DFT results

Q: What does r²SCAN+rVV10 give for the (001) surface of Y₆CoCu₅ in No. 71 (d_slab = 21.6 Å)?
A: The work function is 3.31 eV.

Task: estimate the DFT-r2SCAN result for TaCo₄Cu in No. 216.
Answer: lattice constant a 6.615 Å

Q: What does DFT-r2SCAN give for the (112̄0) surface of Ba₂AuCuAs₂ in No. 187 (d_slab = 4.4 Å)?
A: The mean distance to the nearest neighbour is 2.626 Å, the distance between the film's outermost nuclei is 2.586 Å and the shortest distance between two atoms is 2.288 Å.

Q: What does r²SCAN+SOC give for Mo9PtNiCu in P4mm?
A: The density of states within about 0.4 eV of the Fermi level is 0.738 states/eV per atom.

Q: What does DFT (LDA) give for Cd₅ZnS₃Se₃ in No. 8?
A: The calculated widest gap near the Fermi level is 0.589 eV and the calculated gap between filled and empty levels is 0.589 eV.

Task: estimate the SCAN+rVV10 result for Li₂RhGa in No. 216.
Answer: volume 12.8 Å³ per atom
Measurements on it find a volume of 13.72 Å³/atom (diffraction).

Task: estimate the r²SCAN+SOC result for a neutral Sn-on-Ag antisite in Pd9Ag2Sn in P4/mmm (24-atom cell, from the pure elements) (remark: doubtful: it includes the strain energy of another functional's geometry).
Answer: formation energy -1.78 eV

Task: estimate the DFT-r2SCAN result for Sc2PdAg in Fm-3m.
Answer: lattice constant a 6.705 Å